| Compound | Space group | Theory | Volume per atom [Å^3/atom] | experimental value |
|---|---|---|---|---|
| CsTmZnTe3 | Cmcm | RPBE | 39.6 | volume = 34.86 Å³/atom (153 K, diffraction) |
| Zn2Mo3O8 | P63mc | r2SCAN meta-GGA | 11.0 | volume = 11.00 Å³/atom (18 K, diffraction) |
| SrIn2As2 | P63/mmc | DFT (PBE) | 29.4 | - |
| ytterbium(II) chloride (YbCl₂) | Pbca | r²SCAN+D3 | 24.3 | volume = 25.61 Å³/atom (diffraction) |